Simulation summary

Task: estimate the DFT-PBEsol result for corundum-type In2S3.
Answer: bulk modulus 80 GPa
Measurements on In2S3 (I41/amd) find a bulk modulus of 63 GPa (powder, high-pressure X-ray diffraction).

Task: estimate the DFT-PBEsol result for half-Heusler LiMgN.
Answer: bulk modulus 103 GPa

Q: What does PET-OMat-S (machine-learned potential) give for Ti2MoCN2 in P3m1?
A: The bulk modulus is 268 GPa.

Task: estimate the DFT-PBEsol result for BaBi3 in Pm-3m.
Answer: bulk modulus 46 GPa

Task: estimate the DFT-PBEsol result for B2 BePd in Pm-3m.
Answer: bulk modulus 193 GPa

Task: estimate the DFT-PBEsol result for α-GeTe in R3m (+2% biaxial strain in the (0001) plane).
Answer: bulk modulus 40 GPa
Experimentally, unstrained GeTe (R3m) has a bulk modulus of 36.7 GPa (resonant ultrasound spectroscopy at room temperature).

Q: What does EAM (force field) give for Ta2Mo3 in R-3m?
A: The bulk modulus is 231 GPa.

Q: What does DFT-PBEsol give for LuNi2B2C in I4/mmm?
A: The bulk modulus is 207 GPa.

Q: What does DFT-PBEsol give for NaCl-type CaS (uniaxially strained by -2% along [001])?
A: The bulk modulus is 65 GPa.
Experiment gives CaS (Fm-3m) a bulk modulus of 64 GPa (high-pressure equation of state).

Task: estimate the PET-OMat-S (machine-learned potential) result for the Ti-Li compound Ti2Li in P63/mmc.
Answer: bulk modulus 74 GPa

Task: estimate the DFT-PBE result for perovskite KZnF3 in Pm-3m.
Answer: bulk modulus 71 GPa
In the lab, it shows a bulk modulus of 79.97 GPa (perovskite, 295 K, adiabatic, ultrasonic pulse).

Task: estimate the PET-OMAD-S (machine-learned potential) result for InGaN2 (indium gallium nitride) in R-3m.
Answer: bulk modulus 195 GPa

Q: What does DFT-PBEsol give for NaCl-type SrS (+4.5% shear deformation between [001] and [110])?
A: The bulk modulus is 53 GPa.
In experiments on unstrained SrS (Fm-3m), the bulk modulus is 58 GPa (powder).

Task: estimate the DFT-PBEsol result for the La-Ag compound LaAg in Pm-3m.
Answer: bulk modulus 58 GPa
In experiments on LaAg (Pm-3m), the bulk modulus is 48.9 GPa (270 K, from measured elastic constants).

Task: estimate the DFT-PBEsol result for SiSn in P-6m2.
Answer: bulk modulus 62 GPa

Q: What does LAK give for KScTe2 (potassium scandium telluride) in R-3m?
A: The bulk modulus is 33 GPa.